Computed values

MnCdSe$_2$ (I4$_1$/amd, #141) by SevenNet-0 (machine-learned potential) -> G$_H$ 29.17 GPa, Hill Young's modulus E$_H$ 77.57 GPa, VRH Poisson's ratio 0.330, polycrystalline longitudinal sound velocity 4.318 km s⁻¹, S-wave velocity of the polycrystalline material 2.177 km s⁻¹, Debye temperature Θ$_D$ from the average sound velocity 259.6 K
HgS (P63mc), started as P63mc (form 2) by DFT (r2SCAN) -> G$_H$ 14.50 GPa, Hill Young's modulus E$_H$ 40.16 GPa, elastic constant C$_{11}$ 79.24 GPa, elastic constant C$_{12}$ 52.06 GPa, elastic constant C$_{13}$ 43.09 GPa, elastic constant C$_{33}$ 88.57 GPa
PbMgN$_2$ (R$\bar{3}$m, #166) by PET-OMat-S+D3(BJ) (machine-learned potential) -> G$_H$ 92.08 GPa, Hill Young's modulus E$_H$ 226.3 GPa, elastic constant C$_{11}$ 300.1 GPa, elastic constant C$_{12}$ 92.48 GPa, elastic constant C$_{13}$ 54.10 GPa, elastic constant C$_{33}$ 258.8 GPa
Sn$_2$Si$_2$SO$_7$ (Cm, #8) by SevenNet-l3i5 (machine-learned potential) -> G$_H$ 33.23 GPa, Hill Young's modulus E$_H$ 83.20 GPa, VRH Poisson's ratio 0.252, polycrystalline longitudinal sound velocity 4.752 km s⁻¹, S-wave velocity of the polycrystalline material 2.736 km s⁻¹, Debye temperature Θ$_D$ from the average sound velocity 378.5 K
Cu (Fm-3m) by PET-OMat-S (machine-learned potential) -> G$_H$ 48.92 GPa, Hill Young's modulus E$_H$ 131.9 GPa, elastic constant C$_{11}$ 177.9 GPa, elastic constant C$_{12}$ 128.9 GPa, elastic constant C$_{44}$ 77.52 GPa, VRH Poisson's ratio 0.349 [observed: shear modulus 44 GPa (approximate value), Young's modulus 117 GPa (hard temper), C11 168.4 GPa (cubic, single crystal, 298 K), C12 121.4 GPa (A1, single crystal, 298 K, adiabatic), C44 75.1 GPa (fcc, single crystal, 298 K), Poisson's ratio 0.35 (298 K)]
ZrNiF$_6$ (Fm$\bar{3}$m, #225) by r2SCAN+rVV10 -> G$_H$ 39.71 GPa, Hill Young's modulus E$_H$ 104.8 GPa, elastic constant C$_{11}$ 231.4 GPa, elastic constant C$_{12}$ 29.18 GPa, elastic constant C$_{44}$ 18.70 GPa, maximum atom-resolved spin moment 1.742 μB
scheelite-type YAsO$_4$ (I4$_1$/a, #88) by PET-OMAD-S (machine-learned potential) -> G$_H$ 63.41 GPa, Hill Young's modulus E$_H$ 166.8 GPa, elastic constant C$_{11}$ 251.6 GPa, elastic constant C$_{12}$ 140.4 GPa, elastic constant C$_{13}$ 93.04 GPa, elastic constant C$_{33}$ 212.9 GPa
Fe (I4/mmm, #139) by EAM (force field) (remark: doubtful) -> G$_H$ 30.01 GPa, Hill Young's modulus E$_H$ 81.96 GPa, VRH Poisson's ratio 0.366, polycrystalline longitudinal sound velocity 4.273 km s⁻¹, S-wave velocity of the polycrystalline material 1.966 km s⁻¹, Debye temperature Θ$_D$ from the average sound velocity 288.5 K [observed: Fe (Im-3m): shear modulus 81.6 GPa (293 K), Poisson's ratio 0.28 (welded), longitudinal speed of sound 5.85 km/s (plate (bulk) velocity); Fe (bcc, Im-3m): Young's modulus 200 GPa (average); Fe (cubic): transverse speed of sound 3.23 km/s (0 K); Fe (α, Im-3m): Debye temperature 467 K (bulk)]
ordered Cd$_{0.25}$Hg$_{0.5}$Zn$_{0.25}$Te (Pmm2, #25) by SevenNet-0 (machine-learned potential) -> G$_H$ 10.73 GPa, Hill Young's modulus E$_H$ 29.32 GPa
rock-salt SnS (Fm$\bar{3}$m, #225) by AM05 -> G$_H$ 33.63 GPa, Hill Young's modulus E$_H$ 85.06 GPa, elastic constant C$_{11}$ 151.5 GPa, elastic constant C$_{12}$ 14.62 GPa, elastic constant C$_{44}$ 19.98 GPa, VRH Poisson's ratio 0.265 [observed: SnS (Pnma): shear modulus 23.11 GPa (polycrystal, 97% dense, ultrasonic speeds), Young's modulus 39.6 GPa (ultrasonic pulse echo), Poisson's ratio 0.37 (ultrasonic pulse echo)]
IrRuO$_4$ (Cmmm, #65) by MACE-MPA-0 (machine-learned potential) -> G$_H$ 83.52 GPa, Hill Young's modulus E$_H$ 225.8 GPa, VRH Poisson's ratio 0.352, polycrystalline longitudinal sound velocity 6.383 km s⁻¹, S-wave velocity of the polycrystalline material 3.051 km s⁻¹, Debye temperature Θ$_D$ from the average sound velocity 459.0 K
ordered Ti$_{1.5}$Hf$_{1.5}$C$_2$Si (P3m1, #156) by SevenNet-l3i5 (machine-learned potential) -> G$_H$ 102.8 GPa, Hill Young's modulus E$_H$ 258.1 GPa, elastic constant C$_{11}$ 310.4 GPa, elastic constant C$_{12}$ 107.7 GPa, elastic constant C$_{13}$ 119.9 GPa, elastic constant C$_{33}$ 269.8 GPa
BiCs$_3$ (Fm$\bar{3}$m, #225), at 2 GPa by SevenNet-l3i5 (machine-learned potential) -> G$_H$ 5.78 GPa, Hill Young's modulus E$_H$ 15.19 GPa, elastic constant C$_{11}$ 15.45 GPa, elastic constant C$_{12}$ 12.77 GPa, elastic constant C$_{44}$ 13.51 GPa, VRH Poisson's ratio 0.315
InSc$_3$YN$_5$ (R3m, #160) by SevenNet-0 (machine-learned potential) -> G$_H$ 86.48 GPa, Hill Young's modulus E$_H$ 223.4 GPa, elastic constant C$_{11}$ 307.5 GPa, elastic constant C$_{12}$ 126.8 GPa, elastic constant C$_{13}$ 110.6 GPa, elastic constant C$_{33}$ 298.1 GPa
W$_2$NbHfSi$_4$ (Pmm2, #25) by PET-OMat-S (machine-learned potential) -> G$_H$ 60.20 GPa, Hill Young's modulus E$_H$ 161.6 GPa, VRH Poisson's ratio 0.342, polycrystalline longitudinal sound velocity 5.085 km s⁻¹, S-wave velocity of the polycrystalline material 2.490 km s⁻¹, Debye temperature Θ$_D$ from the average sound velocity 330.0 K
YSc2N3 (I4/mmm) by DFT (PBEsol) -> G$_H$ 145.1 GPa, Hill Young's modulus E$_H$ 347.2 GPa, elastic constant C$_{11}$ 382.9 GPa, elastic constant C$_{12}$ 92.47 GPa, elastic constant C$_{13}$ 94.17 GPa, elastic constant C$_{33}$ 389.4 GPa
Zr-Co-Ag compound Zr2CoAg (Amm2) by PET-OMat-S (machine-learned potential) -> G$_H$ 24.56 GPa, Hill Young's modulus E$_H$ 68.60 GPa, VRH Poisson's ratio 0.397, polycrystalline longitudinal sound velocity 4.285 km s⁻¹, S-wave velocity of the polycrystalline material 1.775 km s⁻¹, Debye temperature Θ$_D$ from the average sound velocity 225.7 K
half-Heusler YNiBi (F-43m) by MACE-MPA-0 (machine-learned potential) -> G$_H$ 51.53 GPa, Hill Young's modulus E$_H$ 131.4 GPa, elastic constant C$_{11}$ 175.7 GPa, elastic constant C$_{12}$ 58.47 GPa, elastic constant C$_{44}$ 47.27 GPa, VRH Poisson's ratio 0.275
NaSn3 (Pm-3m), on the lattice of NaPb3 by MACE-MPA-0 (machine-learned potential) -> G$_H$ 8.77 GPa, Hill Young's modulus E$_H$ 23.08 GPa, elastic constant C$_{11}$ 31.35 GPa, elastic constant C$_{12}$ 15.74 GPa, elastic constant C$_{44}$ 9.47 GPa, VRH Poisson's ratio 0.316
ordered In$_{0.5}$Ga$_{0.5}$Se (R3m, #160) by SevenNet-l3i5+D3(BJ) (machine-learned potential) -> G$_H$ 12.36 GPa, Hill Young's modulus E$_H$ 32.45 GPa, elastic constant C$_{11}$ 67.83 GPa, elastic constant C$_{12}$ 33.74 GPa, elastic constant C$_{13}$ 10.31 GPa, elastic constant C$_{33}$ 37.02 GPa
CdZn5S3Se3 (P3m1) by MACE-MPA-0 (machine-learned potential) -> G$_H$ 25.58 GPa, Hill Young's modulus E$_H$ 66.94 GPa, elastic constant C$_{11}$ 98.59 GPa, elastic constant C$_{12}$ 39.70 GPa, elastic constant C$_{13}$ 33.92 GPa, elastic constant C$_{33}$ 112.0 GPa
ordered W$_{0.8}$Mo$_{0.2}$N (P$\bar{6}$m2, #187) by MACE-MPA-0 (machine-learned potential) -> G$_H$ 211.1 GPa, Hill Young's modulus E$_H$ 551.6 GPa, elastic constant C$_{11}$ 759.9 GPa, elastic constant C$_{12}$ 392.1 GPa, elastic constant C$_{13}$ 257.6 GPa, elastic constant C$_{33}$ 952.5 GPa
zinc-blende ZnO by r2SCAN+rVV10 -> G$_H$ 39.20 GPa, Hill Young's modulus E$_H$ 108.4 GPa, elastic constant C$_{11}$ 178.7 GPa, elastic constant C$_{12}$ 141.9 GPa, elastic constant C$_{44}$ 64.65 GPa [observed: ZnO (hexagonal, P63mc): shear modulus 45 GPa (polycrystal, 293 K); ZnO (wurtzite, P63mc): Young's modulus 124 GPa (Voigt average from measured single-crystal stiffnesses)]
Sc2AlN3 (I4/mmm) by PET-OMAD-S (machine-learned potential) -> G$_H$ 166.0 GPa, Hill Young's modulus E$_H$ 393.4 GPa, elastic constant C$_{11}$ 433.2 GPa, elastic constant C$_{12}$ 62.02 GPa, elastic constant C$_{13}$ 121.2 GPa, elastic constant C$_{33}$ 397.1 GPa
Pb$_6$SSe$_3$Te$_2$ (Pm, #6) by PET-OMAD-S (machine-learned potential) -> G$_H$ 22.92 GPa, Hill Young's modulus E$_H$ 59.09 GPa, VRH Poisson's ratio 0.289, polycrystalline longitudinal sound velocity 3.055 km s⁻¹, S-wave velocity of the polycrystalline material 1.664 km s⁻¹, Debye temperature Θ$_D$ from the average sound velocity 178.8 K
HgTe (P3221) by DFT (r2SCAN) -> G$_H$ 9.71 GPa, Hill Young's modulus E$_H$ 23.41 GPa, elastic constant C$_{11}$ 24.40 GPa, elastic constant C$_{12}$ 2.77 GPa, elastic constant C$_{13}$ 8.58 GPa, elastic constant C$_{33}$ 35.03 GPa [observed: HgTe (F-43m): shear modulus 14.7 GPa, Young's modulus 39.4 GPa (290 K, Hill average from single-crystal stiffnesses)]
VNiSi (F-43m) by MACE-MPA-0 (machine-learned potential) -> G$_H$ 61.04 GPa, Hill Young's modulus E$_H$ 163.3 GPa, elastic constant C$_{11}$ 228.8 GPa, elastic constant C$_{12}$ 137.0 GPa, elastic constant C$_{44}$ 73.83 GPa, VRH Poisson's ratio 0.338
AlNi2Cu2 (R-3m) by PET-OMat-S (machine-learned potential) -> G$_H$ 56.70 GPa, Hill Young's modulus E$_H$ 151.0 GPa, elastic constant C$_{11}$ 229.9 GPa, elastic constant C$_{12}$ 104.7 GPa, elastic constant C$_{13}$ 98.69 GPa, elastic constant C$_{33}$ 284.9 GPa
ordered Mg$_{0.5}$Zn$_{0.5}$Al$_2$O$_4$ (F$\bar{4}$3m, #216) by MACE-MPA-0+D3(BJ) (machine-learned potential) -> G$_H$ 101.4 GPa, Hill Young's modulus E$_H$ 261.0 GPa, elastic constant C$_{11}$ 289.2 GPa, elastic constant C$_{12}$ 161.3 GPa, elastic constant C$_{44}$ 138.2 GPa, VRH Poisson's ratio 0.287
VHfO$_4$ (Pc, #7) by SevenNet-0 (machine-learned potential) -> G$_H$ 63.13 GPa, Hill Young's modulus E$_H$ 170.4 GPa, VRH Poisson's ratio 0.350, polycrystalline longitudinal sound velocity 6.086 km s⁻¹, S-wave velocity of the polycrystalline material 2.926 km s⁻¹, Debye temperature Θ$_D$ from the average sound velocity 440.2 K
Pb3SSeTe (P3m1) by MACE-MPA-0 (machine-learned potential) -> G$_H$ 21.55 GPa, Hill Young's modulus E$_H$ 55.34 GPa, elastic constant C$_{11}$ 69.89 GPa, elastic constant C$_{12}$ 25.11 GPa, elastic constant C$_{13}$ 33.37 GPa, elastic constant C$_{33}$ 60.72 GPa
cubic InN by MACE-MPA-0 (machine-learned potential) -> G$_H$ 46.88 GPa, Hill Young's modulus E$_H$ 123.4 GPa, elastic constant C$_{11}$ 147.2 GPa, elastic constant C$_{12}$ 93.88 GPa, elastic constant C$_{44}$ 68.39 GPa